According to PET-OMat-S (machine-learned potential), the (11-20) face of ZrBeSi in #194 (3.7 Å film) has a surface energy σ of 2.1 J m⁻².
In experiments on bulk PbBr2 (Pnma), the band gap is 4.1 eV (8 K, two-photon excitation spectroscopy). According to r2SCAN, a 2D slab of PbBr2 in #186 (2 layers) has a computed Eg^dir of 3.193 eV.
According to rev-vdW-DF2, a 2D slab of TaSSe in #11 (5 layers) has a vacuum work function of 5.1 eV.
According to PBE, Va_Nb^{×} in NbMoRu6 in #123 (under +2% of biaxial strain in the (001) plane, 32-atom cell, from the pure elements) has an energy of formation of 4.4 eV.
According to r²SCAN+D3(BJ)-ATM, a sheet of NbW2S3Se3 in Cm (1 layer) has a density of states within about 0.2 eV of the Fermi energy of 0.381 states/eV per atom.
In the lab, bulk NbC (NaCl type, Fm-3m) shows a band gap of 0 eV (a metal, no gap). At the RPBE level, the (1 1 0) face of B1 NbC (12.6 Å film) shows a computed Eg of 0.0 eV.
According to PBE, the (10-10) face of hexagonal close-packed Ni (8.6 Å film) has a density of states within about 0.2 eV of the Fermi energy of 1.887 states/eV per atom, a spin polarization around the Fermi energy of -81.24 % and a highest spin moment of any atom of 0.697 μB.
At the PBEsol level, a (111) film of Ag (about 9 Å thick, with Cu for the outermost Ag) shows a density of states within about 0.2 eV of the Fermi energy of 0.300 states/eV per atom.
At the HSE06@PBE level, a 2D slab of Bi2Sb2Se3Te3 in #12 (1 layer) shows a computed Eg^dir of 1.349 eV.
According to SevenNet-l3i5 (machine-learned potential), the (0 1 0) face of Mg2SnO4 in #55 (14.7 Å film) has a surface energy σ of 0.9 J m⁻².
Experimentally, TiN (Fm-3m) has a work function of 3.74 eV (approximate value). According to PBE, the (001) surface of rock-salt TiN in Fm-3m (6.3 Å film) has a vacuum work function of 2.9 eV.
At the HSE06 level, the (1 1 0) face of thortveitite (Sc2Si2O7) (15.2 Å film) shows a computed Eg of 6.1 eV.